First-principles data

tetragonal BaCa2LaIr (space group No. 123) by r²SCAN -> near-Fermi-level density of states (DOS, window half-width ≈ 0.2 eV) 0.760 states/eV per atom, orientationally averaged unscreened plasma frequency 2.791 eV, unscreened plasma energy in the basal plane 2.806 eV, Drude plasma energy ħω_p along the c axis 2.762 eV, ρ_0λ averaged over transport directions 23.94 10⁻¹⁶ Ω m², basal-plane ρλ 23.53 10⁻¹⁶ Ω m²
tetragonal SrZrCu2 (space group No. 123) by r²SCAN -> near-Fermi-level density of states (DOS, window half-width ≈ 0.2 eV) 0.827 states/eV per atom, ⟨v_F⟩ 3.422 10⁵ m/s, orientationally averaged unscreened plasma frequency 4.040 eV, unscreened plasma energy in the basal plane 4.621 eV, Drude plasma energy ħω_p along the c axis 2.503 eV, ρ_0λ averaged over transport directions 13.52 10⁻¹⁶ Ω m²
TiNbGaAl (space group Pmmm) by r2SCAN+SOC -> near-Fermi-level density of states (DOS, window half-width ≈ 0.2 eV) 0.520 states/eV per atom, ⟨v_F⟩ 5.097 10⁵ m/s
hexagonal Mg2Y (space group No. 191) by GGA-PBEsol -> near-Fermi-level density of states (DOS, window half-width ≈ 0.2 eV) 0.785 states/eV per atom, ⟨v_F⟩ 4.290 10⁵ m/s, Voigt–Reuss–Hill shear modulus 24.31 GPa, VRH Young's modulus 60.80 GPa, elastic stiffness c11 93.30 GPa, elastic stiffness c12 20.51 GPa
A15 V3Si by r2SCAN+D3(BJ)-ATM -> near-Fermi-level density of states (DOS, window half-width ≈ 0.2 eV) 1.449 states/eV per atom
orthorhombic Ta2VSi6 (space group No. 21) by LAK -> near-Fermi-level density of states (DOS, window half-width ≈ 0.2 eV) 0.347 states/eV per atom
tetragonal YTe (space group No. 129) by r²SCAN -> near-Fermi-level density of states (DOS, window half-width ≈ 0.2 eV) 0.486 states/eV per atom, ⟨v_F⟩ 5.641 10⁵ m/s, orientationally averaged unscreened plasma frequency 3.927 eV, unscreened plasma energy in the basal plane 4.479 eV, Drude plasma energy ħω_p along the c axis 2.477 eV, ρ_0λ averaged over transport directions 19.65 10⁻¹⁶ Ω m²
C38-type MnAlGe, -2% biaxial strain in the (110) plane by r²SCAN -> near-Fermi-level density of states (DOS, window half-width ≈ 0.2 eV) 0.318 states/eV per atom, spin polarization around the Fermi energy 43.68 %, largest atomic spin magnetic moment 2.503 μ_B, E(ε) − E(0) 11.62 meV/atom, half-trace of the in-plane stress tensor (compression negative) -6.497 GPa [experimental value: unstrained MnAlGe (Cu2Sb type, P4/nmm): ordered moment = 1.7 μB (for Mn, M(I) site)]
W3Mo5 (space group Im-3m) by LDA (VWN) -> near-Fermi-level density of states (DOS, window half-width ≈ 0.2 eV) 0.575 states/eV per atom
D022 Pd3In by LAK -> near-Fermi-level density of states (DOS, window half-width ≈ 0.2 eV) 0.339 states/eV per atom, ⟨v_F⟩ 7.746 10⁵ m/s
SnIn2GeN4 (space group I-42m) by AM05 -> near-Fermi-level density of states (DOS, window half-width ≈ 0.2 eV) 0.111 states/eV per atom
cubic PdIn (space group No. 198) by HSE -> near-Fermi-level density of states (DOS, window half-width ≈ 0.2 eV) 0.245 states/eV per atom
AsAlNP (space group P2221) by WC -> near-Fermi-level density of states (DOS, window half-width ≈ 0.2 eV) 0.114 states/eV per atom
rhombohedral Y2Pt3Si (space group No. 166), on the lattice of Y2Rh3Si by r2SCAN+SOC -> near-Fermi-level density of states (DOS, window half-width ≈ 0.2 eV) 0.407 states/eV per atom
cubic ZrCuPdAl (space group No. 216), on the lattice of ZrIrPdAl by r²SCAN -> near-Fermi-level density of states (DOS, window half-width ≈ 0.2 eV) 0.388 states/eV per atom, ⟨v_F⟩ 4.699 10⁵ m/s, orientationally averaged unscreened plasma frequency 3.841 eV, ρ_0λ averaged over transport directions 17.14 10⁻¹⁶ Ω m²
trigonal VTaCSe2 (space group No. 156), +1.5% biaxial strain in the (11-20) plane by r2SCAN+D3(BJ) -> near-Fermi-level density of states (DOS, window half-width ≈ 0.2 eV) 0.227 states/eV per atom, E(ε) − E(0) 3.891 meV/atom, half-trace of the in-plane stress tensor (compression negative) 2.483 GPa
CuGePTe (space group R3m) by WC -> near-Fermi-level density of states (DOS, window half-width ≈ 0.2 eV) 0.318 states/eV per atom, ⟨v_F⟩ 4.488 10⁵ m/s, Voigt–Reuss–Hill shear modulus 12.17 GPa, VRH Young's modulus 34.46 GPa, elastic stiffness c11 78.26 GPa, elastic stiffness c12 70.32 GPa
PdSn2 (space group Fm-3m), +1.5% uniaxial strain along [001] by MS0 -> near-Fermi-level density of states (DOS, window half-width ≈ 0.2 eV) 0.350 states/eV per atom, ⟨v_F⟩ 9.910 10⁵ m/s, E(ε) − E(0) 1.474 meV/atom, axial stress under uniaxial loading (tensile positive) 1.288 GPa
BaSrPtCl (space group P21/m) by r²SCAN -> near-Fermi-level density of states (DOS, window half-width ≈ 0.2 eV) 0.381 states/eV per atom
orthorhombic LaCeIr2Ga6 (space group No. 38), +2% biaxial strain in the (001) plane, other dimensions held by GGA-PBEsol -> near-Fermi-level density of states (DOS, window half-width ≈ 0.2 eV) 1.065 states/eV per atom, E(ε) − E(0) 9.469 meV/atom, half-trace of the in-plane stress tensor (compression negative) 3.655 GPa
tetragonal Cu4Si (space group No. 87), +2.25% uniaxial strain along [001] by r²SCAN -> near-Fermi-level density of states (DOS, window half-width ≈ 0.2 eV) 0.255 states/eV per atom, E(ε) − E(0) 2.000 meV/atom, axial stress under uniaxial loading (tensile positive) 2.804 GPa
orthorhombic TaAu (space group No. 63) by r2SCAN+rVV10 -> near-Fermi-level density of states (DOS, window half-width ≈ 0.2 eV) 0.648 states/eV per atom, ⟨v_F⟩ 4.867 10⁵ m/s
1T-VSe2 (space group No. 164), +2% uniaxial strain along [0001], other dimensions held by MGGAC -> near-Fermi-level density of states (DOS, window half-width ≈ 0.2 eV) 0.519 states/eV per atom, ⟨v_F⟩ 1.944 10⁵ m/s, spin polarization around the Fermi energy 84.86 %, largest atomic spin magnetic moment 1.387 μ_B
trigonal SrMgCu2Ag2 (space group No. 164) by HSE12s -> near-Fermi-level density of states (DOS, window half-width ≈ 0.2 eV) 0.333 states/eV per atom
FeGe2 (space group I4/mcm), -2.4% uniaxial strain along [001] by r2SCAN+rVV10 -> near-Fermi-level density of states (DOS, window half-width ≈ 0.2 eV) 0.388 states/eV per atom, spin polarization around the Fermi energy -4.61 %, largest atomic spin magnetic moment 1.936 μ_B [experimental value: unstrained FeGe2 (I4/mcm): ordered moment = 1.2 μB (for Fe)]
orthorhombic Zr2AuAg (space group No. 25), on the lattice of Zr2AuZn by r2SCAN+rVV10 -> near-Fermi-level density of states (DOS, window half-width ≈ 0.2 eV) 1.023 states/eV per atom, ⟨v_F⟩ 3.239 10⁵ m/s
In3GaNAs3 (space group P3m1) by r²SCAN -> near-Fermi-level density of states (DOS, window half-width ≈ 0.2 eV) 0.080 states/eV per atom
InAgSn8 (space group C222), on the lattice of AgAuSn8 by GGA-PBEsol -> near-Fermi-level density of states (DOS, window half-width ≈ 0.2 eV) 0.483 states/eV per atom
tetragonal YRu2GeSi (space group No. 107) by MS2 -> near-Fermi-level density of states (DOS, window half-width ≈ 0.2 eV) 0.519 states/eV per atom
cubic CaMgLa2 (space group No. 225) by r²SCAN -> near-Fermi-level density of states (DOS, window half-width ≈ 0.2 eV) 0.873 states/eV per atom, ⟨v_F⟩ 3.933 10⁵ m/s, orientationally averaged unscreened plasma frequency 3.232 eV, ρ_0λ averaged over transport directions 19.50 10⁻¹⁶ Ω m²
tetragonal YCuNiP2 (space group No. 119), on the lattice of CaCuNiP2 by GGA-PBEsol -> near-Fermi-level density of states (DOS, window half-width ≈ 0.2 eV) 0.445 states/eV per atom, orientationally averaged unscreened plasma frequency 4.051 eV, unscreened plasma energy in the basal plane 3.642 eV, Drude plasma energy ħω_p along the c axis 4.764 eV, ρ_0λ averaged over transport directions 12.61 10⁻¹⁶ Ω m², basal-plane ρλ 17.77 10⁻¹⁶ Ω m²
VMnGa (space group I4mm), -0.75% uniaxial strain along [001] by HSE -> near-Fermi-level density of states (DOS, window half-width ≈ 0.2 eV) 0.560 states/eV per atom, ⟨v_F⟩ 4.198 10⁵ m/s, E(ε) − E(0) 0.426 meV/atom, axial stress under uniaxial loading (tensile positive) -1.555 GPa